Task: estimate the SevenNet-l3i5 (machine-learned potential) result for an Al dopant on a Ga site in Mg₂PdGa₃ (P6₃/mmc, #194) (1 in 18).
Answer: substitution energy -0.2 eV

Q: What does DFT-PBEsol give for a (10-10)-oriented surface of Pt₃Cu₂ (P-3m1, #164) (4.7 Å film)?
A: The surface energy is 2.3 J/m2.

Q: What does DFT-PBEsol give for the (110) surface of Zr2Ni2In (Cmmm) (15.0 Å film)?
A: The density of states within about 0.2 eV of the Fermi level is 0.842 states/eV per atom.

Task: estimate the DFT-r2SCAN result for a (101)-oriented surface of Ir₈Pt (I4/mmm, #139) (10.4 Å film).
Answer: density of states within about 0.2 eV of the Fermi level 1.143 states/eV per atom

Q: What does DFT-r2SCAN give for Ba₂Ga₆SiGe (Amm2, #38)?
A: The volume is 22 Å³/atom.

Task: estimate the DFT-HSE06 result for the (0001) surface of Fe7Co2 (P-3m1) (21.8 Å film) (remark: doubtful: the cells may be in different spin or electronic states, so their differences needn't come from the stated change).
Answer: net moment 2.6 μB/atom

Task: estimate the LC-ωPBE result for a Pb dopant on an In site in Ag₂InAlTe₄ (I-4, #82) (1 in 5).
Answer: net spin moment of the cell 1 μB and largest spin moment on one atom 0.133 μB

Task: estimate the DFT-HSE06 result for an Ir dopant on a Be site in zinc blende BeS (1 in 27).
Answer: computed widest gap near the Fermi level 1.456 eV, computed gap between filled and empty levels 1.456 eV and net spin moment of the cell 3 μB
In experiments on undoped BeS (F-43m), the band gap is 5.5 eV.

Task: estimate the HISS result for orthorhombic Mo₂C.
Answer: density of states within about 0.4 eV of the Fermi level 0.430 states/eV per atom

Task: estimate the r2SCAN+rVV10 result for PdS (P4₂/mmc, #131).
Answer: volume 19 Å³/atom
In the lab, PdS (P42/m) shows a volume of 17.08 Å³/atom (diffraction).

Task: estimate the SCAN+rVV10 result for Cd substituting for Ag (next to 8 Ag and 4 Cu) in Ag5Cu4 (P31m) (20% Cd).
Answer: density of states within about 0.4 eV of the Fermi level 0.272 states/eV per atom

Task: estimate the DFT-r2SCAN result for the (100) surface of TiPdAu2 (Pmmn) (9.4 Å film).
Answer: density of states within about 0.2 eV of the Fermi level 0.737 states/eV per atom

Task: estimate the DFT-r2SCAN result for a neutral Si vacancy (site 2 of 2) in Si2GeN4 (P21/m) (28-atom cell, from the pure elements).
Answer: defect formation energy 12.0 eV

Q: What does r2SCAN+rVV10 give for FeCo₃B₄ (Pm, #6)?
A: The density of states within about 0.4 eV of the Fermi level is 0.450 states/eV per atom, the spin polarisation near the Fermi level is -24.12 % and the largest spin moment on one atom is 1.717 μB.

Task: estimate the DFT-HSE06 result for Sr₂Pd₄ZnSi₃ (P-4m2, #115).
Answer: energy of formation -0.8 eV/atom

Task: estimate the DFT-r2SCAN result for P substituting for Se in Cu3AsSe4 (P-43m) (12.5% P).
Answer: density of states within about 0.4 eV of the Fermi level 0.449 states/eV per atom

Q: What does DFT-PBEsol give for a neutral Ga vacancy (site 1 of 2) in V12Ga3Sn (Pmmm) (32-atom cell)?
A: The density of states within about 0.4 eV of the Fermi level is 1.331 states/eV per atom.

Task: estimate the LDA+U result for the (010) surface of TiVO4 (Imm2) (3.8 Å film) (remark: doubtful).
Answer: largest spin moment on one atom 0.657 μB

Q: What does DFT-HSE06 give for the (11-20) surface of Ti2Ni3Si4 (P-3m1) (5.7 Å film) (remark: doubtful: it includes the strain energy of another functional's geometry)?
A: The surface energy is 1.8 J/m2.

Task: estimate the r2SCAN+D3(BJ) result for a neutral vacancy on the O sublattice (site 2 of 3) in ScVP₂O₈ (C2/m, #12) (36-atom cell).
Answer: net spin moment of the cell 6 μB and largest spin moment on one atom 1.623 μB

Task: estimate the rVV10 result for a Pt dopant on a Se site (site 2 of 2) in epsilon-GaSe (1 in 16).
Answer: substitution energy 1.4 eV

Task: estimate the DFT-PBEsol result for a neutral interstitial O atom in CsPb₂F₅ (I4/mmm, #139) (32-atom cell, from the pure elements).
Answer: defect formation energy 1.2 eV

Q: What does DFT-HSE06 give for the (101) surface of Cu2ZnI4 (I-42m) (5.3 Å film)?
A: The mean distance to the nearest neighbour is 2.544 Å, the distance between the film's outermost nuclei is 4.155 Å and the shortest distance between two atoms is 2.534 Å.

Task: estimate the r2SCAN+D3(BJ)-ATM result for SiO₂ (P2₁/c, #14).
Answer: volume 14 Å³/atom
As measured, SiO2 (P3121) has a volume of 12.56 Å³/atom (diffraction).

Q: What does DFT-PBEsol give for the (110) surface of FePdNi4 (C2/m) (9.6 Å film)?
A: The density of states within about 0.2 eV of the Fermi level is 1.176 states/eV per atom, the spin polarisation near the Fermi level is -70.83 % and the largest spin moment on one atom is 2.950 μB.

Q: What does r2SCAN+rVV10 give for a Si dopant on a Ge site in Hf₃GeO₈ (I-42m, #121) (1 in 4)?
A: The substitution energy is -3.1 eV.

Task: estimate the MS-B86bl result for a neutral vacancy on the Ni sublattice in HfZrNi₄ (F-43m, #216) (24-atom cell, from the pure elements) (remark: doubtful: it includes the strain energy of another functional's geometry).
Answer: defect formation energy 2.7 eV

Q: What does DFT-PBEsol give for CsLiSnCl6 (P312)?
A: The volume is 31 Å³/atom.

Q: What does DFT-PBEsol give for the (001) surface of Sc2TiNbGe2 (P-4m2) (22.0 Å film)?
A: The density of states within about 0.2 eV of the Fermi level is 0.767 states/eV per atom.

Q: What does MACE-MPA-0 (machine-learned potential) give for Zr₄Ir₄Fe₃Co (P2/m, #10)?
A: The energy of formation is -0.6 eV/atom.

Task: estimate the DD-PBE0 result for In substituting for Ga (site 3 of 3) in Ga3B2P5 (R3m) (1 in 9).
Answer: computed widest gap near the Fermi level 1.122 eV and computed gap between filled and empty levels 1.122 eV

Task: estimate the LAK result for Sc₃Te (Cmcm, #63) (remark: doubtful: it includes the strain energy of another functional's geometry).
Answer: energy of formation -0.6 eV/atom